Computed values

When ordered Sn0.5Si1.5O3 in R3, #146 is calculated with DFT (LDA), the mean electron effective mass is 1.28 electron masses.
When Rb2LiAlH6 in Fm-3m is calculated with DFT-PBEsol, the hole mass (harmonic mean over directions) is 0.602 m_e and the median energy of the optical transitions is 6.319 eV.
We ran DFT-r2SCAN on Ni8 Zn1 in I4/mmm, #139 and found that its density of states within about 0.2 eV of the Fermi level is 1.152 states/eV per atom, its spin polarisation near the Fermi level is -70.64 %, its shear modulus (Hill average) is 94.72 GPa, its Young's modulus (Hill average) is 246.2 GPa, its elastic constant C11 is 358.2 GPa and its elastic constant C12 is 88.29 GPa.
We ran HSE06+D3 on C3H9ClSi in P2_1/m, #11 (+1.8% shear deformation between [001] and [010]) (remark: doubtful) and found that its hole mass (harmonic mean over directions) is 2.165 m_e.
When 1T-palladium diselenide in P-3m1, #164 is calculated with HSE06+D3(BJ), the theoretical band gap is 0.00 eV. As measured, PdSe2 (Pbca) has a band gap of 0.4 eV (powder, resistivity).
When Al9 Mo1 Ni1 Ta1 in R3, #146 (P = 20 GPa) is calculated with PET-OMat-S (machine-learned potential), the volume is 13.5 Å³ per atom.
We ran MACE-MPA-0 (machine-learned potential) on Pb7SnSe8 in Fm-3m and found that its longitudinal speed of sound in a polycrystal is 3.087 km/s, its transverse speed of sound in a polycrystal is 1.683 km/s and its elastic Debye temperature is 180.0 K.
When Cd2 Co1 Mn1 in P4/mmm, #123 is calculated with rMS-RPBEl, the volume is 16.6 Å³ per atom.
When Fe2 Ge1 Ni3 in P-3m1, #164 (P = 4.5 GPa) is calculated with PBEsol+DMFT, the largest lasting moment of a d shell in the paramagnet is 2.317 μB and the largest instantaneous moment of a d shell is 2.615 μB.
We ran EAM (force field) on Co2 Cu1 Pt1 in Pmmm, #47 and found that its bulk modulus is 176 GPa.
We ran N12 on F8 Nb1 Tl1 in Amm2, #38 (in the ScNbF8 lattice) and found that its mean electronic relative permittivity is 3.073 and its long-wavelength refractive index (mean over directions) is 1.753.
We ran DFT-r2SCAN on Nb1 Rh2 in I4/mmm, #139 and found that its density of states within about 0.2 eV of the Fermi level is 0.942 states/eV per atom, its mean Fermi velocity is 4.931 10⁵ m/s, its shear modulus (Hill average) is 79.45 GPa, its Young's modulus (Hill average) is 214.3 GPa, its elastic constant C11 is 383.0 GPa and its elastic constant C12 is 122.5 GPa.